Task: estimate the DFT (PBE) result for ordered CdS$_{0.2}$Se$_{0.8}$ (space group R3m, rhombohedral) (+3% biaxial strain in the (001) plane, other dimensions held).
Answer: calculated energy band gap 0.52 eV

Q: What does DFT (PBE) give for Cd2SeTe (space group P4/mmm)?
A: The calculated energy band gap is 0.00 eV.

Q: What does DFT (LDA) give for SnGe3Se2Te2 (space group Pm) (-1% biaxial strain in the (001) plane) (remark: doubtful: the gap is so narrow that the bands may be crossed or inverted)?
A: The calculated energy band gap is 0.14 eV.

Q: What does hybrid DFT (HSE06) give for ordered PbZr$_{0.5}$Ti$_{0.5}$O$_{3}$ (space group I4mm, tetragonal)?
A: The calculated energy band gap is 3.42 eV.

Q: What does DFT (r2SCAN) give for cubic KNbO$_{3}$?
A: The calculated energy band gap is 1.98 eV.

Task: estimate the PBE+D3(BJ) result for ordered VW$_{0.5}$Mo$_{0.5}$S$_{4}$ (space group Pmm2, orthorhombic) (-3% biaxial strain in the (010) plane).
Answer: calculated energy band gap 0.00 eV

Q: What does revPBE give for TiPtNi$_{2}$Si$_{4}$ (space group Pm, monoclinic) (at 10 GPa)?
A: The calculated energy band gap is 0.00 eV.

Q: What does DFT (PBEsol) give for ScYAl$_{2}$O$_{6}$ (space group P$\bar{3}$m1, trigonal) (at 10 GPa)?
A: The calculated energy band gap is 4.00 eV.

Q: What does r2SCAN+rVV10 give for Sb2S (space group P4/nmm) (on the lattice of Sb2Se)?
A: The calculated energy band gap is 0.00 eV.

Q: What does GW (G₀W₀@PBE) give for LaYO$_{3}$ (space group P3m1, trigonal) (+1% biaxial strain in the (0001) plane)?
A: The calculated energy band gap is 5.58 eV.

Task: estimate the PW91 result for ordered Hg$_{0.5}$Zn$_{0.5}$S (space group P3m1, trigonal) (-0.5% biaxial strain in the (10-10) plane).
Answer: calculated energy band gap 0.47 eV

Q: What does mBJ give for β-quartz GeO$_{2}$?
A: The calculated energy band gap is 5.39 eV.
Measurements on GeO2 (rutile, P42/mnm) find a band gap of 4.6 eV (single crystal, spectroscopic ellipsometry).

Q: What does HSE06@PBE give for antifluorite Li$_{2}$Se?
A: The calculated energy band gap is 3.81 eV.

Q: What does HSE06@PBE give for Ga$_{5}$InP$_{2}$As$_{4}$ (space group R3, rhombohedral)?
A: The calculated energy band gap is 1.20 eV.

Q: What does PBE0@PBE give for AuLi$_{5}$Cl$_{6}$ (space group R3, rhombohedral) (-1.2% uniaxial strain along [0001])?
A: The calculated energy band gap is 4.68 eV.

Task: estimate the HSE06@PBE result for PbBiO2Cl (space group Cmcm) (-3% biaxial strain in the (100) plane, other dimensions held).
Answer: calculated energy band gap 2.81 eV
Experimentally, PbBiO2Cl (Cmcm) has an optical gap of 2.45 eV (at an unstated temperature, by diffuse reflectance, on a powder).